Simulation summary

Calculations on HgInO2 (space group P4mm, tetragonal) (on the lattice of AuInO2) with PBE+D3(BJ) yield a computed band gap of 0.0 eV.
With DFT (PBE), we obtain for ordered Si0.125Ge0.875 (space group P3m1, trigonal) a computed band gap of 0.0 eV.
Calculations on Hg2Zn3SeTe4 (space group Imm2, orthorhombic) (-3% biaxial strain in the (001) plane) with DFT (LDA) (remark: doubtful) yield an energy relative to the unstrained cell of 10.46 meV/atom.
Calculations on Cd3SSeTe (space group P3m1, trigonal) with PW91 yield a volume of 31 Å³ per atom.
Calculations on Hg5Al3 (space group C2, monoclinic) with DFT (PBEsol) (remark: doubtful) yield a density of states within about 0.2 eV of the Fermi level of 0.328 states/eV per atom.
With DFT (PBE), we obtain for AgLi3Se2 (space group R-3m) a volume of 18 Å³ per atom.
With DFT (LDA), we obtain for TiSiC2 (space group P3m1, trigonal) (+1.5% biaxial strain in the (0001) plane) (remark: doubtful) a hole mass (harmonic mean over directions) of 1.442 m_e.
Calculations on spinel LiV2O4 with RPBE yield a net magnetic moment of 0.4 μB per atom.
Calculations on MoSiC2 (space group P3m1) with revTPSS yield a density of states within about 0.2 eV of the Fermi level of 0.422 states/eV per atom.
With DFT (PBE), we obtain for MgZn2O3 (space group Cmc2_1, orthorhombic) (+1% biaxial strain in the (010) plane) a lattice constant a of 3.332 Å, a lattice constant b of 16.87 Å, a lattice constant c of 5.311 Å, a density of 4.517 g/cm³, a mean distance to the nearest neighbour of 1.999 Å and a shortest distance from O to its first shell of neighbours of 1.988 Å.
Calculations on hexagonal diamond (C) (+2% biaxial strain in the (0001) plane) with DFT (PBEsol) yield a hole mass (harmonic mean over directions) of 0.454 m_e and a mean in-plane stress, positive in tension of 24.25 GPa. Experiment gives unstrained C (diamond, Fd-3m) a hole mass of 0.75 m_e (300 K, density-of-states).
Calculations on full-Heusler FeCo2Si with DFT (PBEsol) yield a mean Fermi velocity of 2.668 10⁵ m/s and a largest spin moment on one atom of 2.667 μB. Experiment gives it an ordered moment of 2.6 μB (L2_1 full Heusler, for Fe, 300 K, XMCD at L2).
Calculations on Hf3Al3C5 (space group P63/mmc) (at 2 GPa) with DFT (PBE) yield a lattice constant a of 3.319 Å, a lattice constant c of 27.38 Å, a density of 8.604 g/cm³, a mean distance to the nearest neighbour of 2.127 Å, a shortest distance from C to its first shell of neighbours of 1.916 Å and a longest distance from C to its first shell of neighbours of 2.347 Å.
With DFT (PBE), we obtain for ordered Sn0.25Si0.75O2 (space group C2/m, monoclinic) (+4.5% shear strain between [100] and [010]) a hole mass (harmonic mean over directions) of 1.383 m_e, an energy relative to the unstrained cell of 9.586 meV/atom and a shear stress of 7.530 GPa.
With LAK, we obtain for YIn5N6 (space group P2/m, monoclinic) (on the lattice of YSc5N6) a computed smallest direct gap of 1.567 eV.
With DFT (PBEsol), we obtain for Y2Mn2S7 (space group Fd-3m, cubic) (spins ferromagnetic) a formation energy of -1.2 eV per atom.
Calculations on K2TaVO6 (space group P4/mmm, tetragonal) with PET-MAD-S 1.6 (machine-learned potential) yield a shear modulus (Hill average) of 129.5 GPa, a Young's modulus (Hill average) of 315.7 GPa, an elastic constant C11 of 403.6 GPa, an elastic constant C12 of 83.78 GPa, an elastic constant C13 of 78.88 GPa and an elastic constant C33 of 391.6 GPa.
Calculations on ordered EuTe0.5Se0.5 (space group R-3m, rhombohedral) with DFT (PBE) yield a density of 6.756 g/cm³, a mean distance to the nearest neighbour of 3.119 Å, a lattice constant a of 4.453 Å, a lattice constant c of 21.92 Å and a mean distance from the Te site to its 6 nearest neighbours of 3.228 Å.
With DFT (PBE), we obtain for Al4TiC4 (space group P-3m1) (+1% uniaxial strain along [1-100]) a lattice constant a of 3.316 Å, a lattice constant c of 21.57 Å, a density of 3.319 g/cm³, a mean distance to the nearest neighbour of 2.018 Å, a shortest distance from Al to its first shell of neighbours of 1.930 Å and a longest distance from Al to its first shell of neighbours of 2.186 Å.
Calculations on Na6MnCl8 (space group Fm-3m) (-3% uniaxial strain along [110]) with DFT (PBEsol) (remark: doubtful) yield a hole mass (harmonic mean over directions) of 3.434 m_e.
With PBE+U, we obtain for Rb3VF8 (space group P6_3mc, hexagonal) a lattice constant a of 8.577 Å and a lattice constant c of 6.698 Å.
Calculations on L12 Fe3Ga (space group Pm-3m, cubic) with PET-OMat-S (machine-learned potential) yield a lowest optical phonon at the zone centre (negative if imaginary) of 181.1 cm⁻¹.
With DFT (PBEsol), we obtain for LiCaP (space group P-62m) (+2% biaxial strain in the (0001) plane, other dimensions held) (remark: without LO-TO splitting) a highest zone-center phonon frequency of 380 cm⁻¹.
Calculations on HfSeTe (space group P-3m1) with PBE+D3(BJ) yield a density of states within about 0.2 eV of the Fermi level of 0.282 states/eV per atom.
With MACE-MPA-0 (machine-learned potential), we obtain for Al2InN3 (space group Cmc2_1, orthorhombic) (-1.5% biaxial strain in the (001) plane) a volume of 12 Å³ per atom.
With HSE03, we obtain for Ag3CuI4 (space group P-43m, cubic) a computed smallest direct gap of 2.222 eV.
With PET-OMat-S (machine-learned potential), we obtain for Cr2Nb2C3Si (space group P3m1) (+1% biaxial strain in the (0001) plane) a volume of 11 Å³ per atom.
Calculations on NiAg2Cu4 (space group I4mm, tetragonal) (-4.5% biaxial strain in the (001) plane) with vdW-DF-C09 yield a density of states within about 0.2 eV of the Fermi level of 0.370 states/eV per atom.
With DFT (PBE), we obtain for α-NaAlO2 (-0.5% uniaxial strain along [1-100]) a volume of 10 Å³ per atom.
With PET-MAD-S 1.6 (machine-learned potential), we obtain for TaTiAl6 (space group C2/m) a volume of 16 Å³ per atom.
With DFT (PBE), we obtain for vacancy-ordered double perovskite Cs2SnCl6 (space group Fm-3m) (-2% biaxial strain in the (110) plane) a lowest optical phonon at the zone centre (negative if imaginary) of 30.48 cm⁻¹.
With revPBE, we obtain for LaH3 (space group Fm-3m, cubic) (-0.5% uniaxial strain along [110]) (remark: doubtful) a density of states within about 0.2 eV of the Fermi level of 0.020 states/eV per atom.